{"compound": "Zr3MoSe6", "space_group": "R-3", "method": "SevenNet-l3i5 (machine-learned potential)", "volume [Å³/atom]": 22.6}
{"compound": "cubic Au₂CoSn", "space_group": "No. 225", "method": "DFT (PBEsol)", "remark": "not the ground state; doubtful", "net moment [μB/atom]": 0.36}
{"compound": "tetragonal TiPd₂", "space_group": "No. 139", "system": "+1.5% uniaxial strain along [100]", "method": "MEAM (force field)", "volume [Å³/atom]": 15.1}
{"compound": "In7GaSe4S4", "space_group": "P3m1", "method": "HSE06+D3", "lattice constant a [Å]": 3.911, "lattice constant c [Å]": 33.73, "density [g/cm³]": 4.896, "mean distance to the nearest neighbour [Å]": 2.557, "shortest distance from Se to its first shell of neighbours [Å]": 2.610, "longest distance from Se to its first shell of neighbours [Å]": 2.613}
{"compound": "orthorhombic Hf₂TiNiSi₄", "space_group": "No. 25", "method": "HSE06 hybrid DFT", "remark": "doubtful: it includes the strain energy of another functional's geometry", "energy of formation [eV/atom]": -0.46}
{"compound": "hexagonal Ti₆CuP₂", "space_group": "No. 189", "method": "PET-MAD-S 1.6 (machine-learned potential)", "bulk modulus [GPa]": 147}
{"compound": "triclinic C₈H₆BrN₃O₂", "space_group": "No. 2", "system": "at 2 GPa", "method": "HSE06+D3(BJ)", "theoretical band gap [eV]": 3.56}
{"compound": "orthorhombic BaNi₂Ga₅", "space_group": "No. 71", "method": "DFT (PBEsol)", "bulk modulus [GPa]": 74}
{"compound": "tetragonal Fe₅B₂Ga", "space_group": "No. 140", "method": "DFT (PBEsol)", "density of states within about 0.4 eV of the Fermi level [states/eV per atom]": 0.846, "spin polarisation near the Fermi level [%]": -42.47, "largest spin moment on one atom [μB]": 2.064}
{"compound": "monoclinic MnN₂Se₂", "space_group": "No. 12", "system": "spins parallel", "method": "DFT-LDA", "density of states within about 0.4 eV of the Fermi level [states/eV per atom]": 0.286, "spin polarisation near the Fermi level [%]": -36.81, "largest spin moment on one atom [μB]": 2.626}
{"compound": "hexagonal Zr₂PtPdGa₂", "space_group": "No. 187", "method": "HSE06 hybrid DFT", "theoretical band gap [eV]": 0.00}
{"compound": "SC16 GaAs", "space_group": "Pa-3", "method": "PBEsol+D3", "volume [Å³/atom]": 20.7, "experiment": "GaAs (F-43m): volume 22.59 Å³/atom (diffraction)"}
{"compound": "SeOCl2", "space_group": "P21/m", "system": "at 2 GPa", "method": "r²SCAN+D3(BJ)", "lattice constant a [Å]": 3.991, "lattice constant b [Å]": 10.15, "lattice constant c [Å]": 4.263, "density [g/cm³]": 3.195, "mean distance to the nearest neighbour [Å]": 1.929, "shortest distance from Se to its first shell of neighbours [Å]": 1.609}
{"compound": "monoclinic PbCd₃S₄", "space_group": "No. 9", "method": "r2SCAN meta-GGA", "volume [Å³/atom]": 26.4}
{"compound": "cubic TaCoAgAl", "space_group": "No. 216", "method": "DFT (PBEsol)", "energy of formation [eV/atom]": 0.00}
{"compound": "cubic NbAgCu₄", "space_group": "No. 216", "method": "DFT (PBEsol)", "volume [Å³/atom]": 13.1}
{"compound": "tetragonal Ta₂CrCu", "space_group": "No. 123", "method": "WC", "density of states within about 0.2 eV of the Fermi level [states/eV per atom]": 0.919, "mean Fermi velocity [10⁵ m/s]": 2.884}
{"compound": "Sr2CrNbO6", "space_group": "Fm-3m", "system": "spins alternating (111) planes", "method": "mTASK", "largest spin moment on one atom [μB]": 3.005}
{"compound": "hcp Lu", "system": "-1.5% uniaxial strain along [11-20]", "method": "r2SCAN meta-GGA", "density of states within about 0.2 eV of the Fermi level [states/eV per atom]": 1.650, "mean Fermi velocity [10⁵ m/s]": 3.030, "energy relative to the unstrained cell [meV/atom]": 1.799, "uniaxial stress, positive in tension [GPa]": -1.280}
{"compound": "chalcopyrite ZnGeAs₂", "space_group": "No. 122", "method": "EV93", "theoretical smallest direct gap [eV]": 0.616, "experiment": "band gap 1.15 eV"}
{"compound": "rhombohedral NaYSSe", "space_group": "No. 160", "system": "+4.5% shear strain between [0001] and [1-100]", "method": "DD-r²SCANH", "onset of strong absorption (10 per μm) [eV]": 4.394, "reflectance at 589 nm [%]": 15.26, "refractive index at 589 nm": 2.282, "extinction coefficient at 589 nm": 0.000, "refractive index at 193 nm": 2.627, "extinction coefficient at 193 nm": 0.924}
{"compound": "trigonal CoNi₂Sn₃", "space_group": "No. 164", "system": "on the lattice of CoNi2Al3", "method": "r²SCAN+rVV10", "density of states within about 0.2 eV of the Fermi level [states/eV per atom]": 0.223}
{"compound": "rhombohedral La₂PdCuO₆", "space_group": "No. 148", "system": "+2% biaxial strain in the (0001) plane", "method": "MACE-MPA-0 (machine-learned potential)", "energy relative to the unstrained cell [meV/atom]": 7.441, "mean in-plane stress, positive in tension [GPa]": 4.712}
{"compound": "barite-type BaCrO₄", "method": "r2SCAN meta-GGA", "theoretical band gap [eV]": 2.99, "experiment": "band gap 2.6 eV"}